Calculated properties

Crystal & Space group & System & Theory & Remark & Result & measured \\
\hline
AuAgSn$_{2}$ & Pmma & - & DFT-PBEsol & - & density of states within about 0.4 eV of the Fermi level 0.354 states/eV per atom & - \\
NbMoSe$_{2}$S$_{2}$ & P3m1 & 4/4 superlattice & TPSS & doubtful & density of states within about 0.4 eV of the Fermi level 0.395 states/eV per atom & - \\
MoSeTe & - & atomically thin sheet & hybrid DFT (HSE06) & doubtful & electron affinity 4.02 eV & - \\
HfSSe & - & sheet, two layers, parallel, S over Se & rSCAN & doubtful & ionization energy 6.11 eV & - \\
Al$_{2}$GaSb$_{3}$ & I$\bar{4}$m2 & - & DFT-PBE & - & hole mass (harmonic mean over directions) 0.102 m_e & - \\
CdMg$_{3}$Se$_{2}$S$_{2}$ & Cm & 1/1 superlattice & PET-MAD-S 1.6+D3(BJ) (machine-learned potential) & - & shear modulus (Hill average) 18.21 GPa; Young's modulus (Hill average) 49.17 GPa; highest zone-centre vibration of the computed cell 348.7 cm⁻¹; Poisson's ratio (Hill average) 0.350; longitudinal speed of sound in a polycrystal 4.803 km/s; transverse speed of sound in a polycrystal 2.306 km/s & - \\
LiScSeS & P-6m2 & 3 + 3 superlattice & DFT-PBEsol & - & volume 21.9 Å³ per atom & - \\
Bi$_{2}$Te$_{3}$ & - & atomically thin sheet & r2SCAN+rVV10 & - & electron affinity 4.35 eV & - \\
Sn$_{4}$SSe$_{3}$ & Pm & - & GW (G0W0 from PBE) & - & theoretical band gap 0.89 eV & Sn4SSe3 (alloy, Pnma): band gap = 0.94 eV (300 K) \\
AgAuNi$_{2}$Pd$_{2}$Sn$_{2}$ & P3m1 & 1/1 superlattice & PET-OMat-S (machine-learned potential) & - & volume 18.8 Å³ per atom & - \\
ZrTiSi2N4O2 & P1 & 2 + 2 superlattice & DFT-PBE & - & mean distance from Ti to its 5 nearest neighbours 2.145 Å & - \\
InGaSe$_{2}$ & - & atomically thin sheet, 2L, parallel, top-layer Se over bottom-layer Ga & r2SCAN+D3(BJ) & - & theoretical smallest direct gap 1.417 eV & - \\
HfTiGe$_{2}$Si$_{2}$ & P2 & 2/2 superlattice & WC & - & density of states within about 0.4 eV of the Fermi level 0.345 states/eV per atom & - \\
Sn$_{2}$GeSiO$_{8}$ & I$\bar{4}$ & - & MACE-MPA-0 (machine-learned potential) & - & formation energy -1.94 eV per atom & - \\
Sc$_{2}$V$_{2}$AlGaAs$_{2}$ & P2$_{1}$ & 2/2 superlattice & PET-OMAD-S (machine-learned potential) & - & shear modulus (Hill average) 51.53 GPa; Young's modulus (Hill average) 134.3 GPa & - \\
ZrTiGe$_{2}$ & Amm2 & - & rev-vdW-DF2 & - & formation energy -0.53 eV per atom & - \\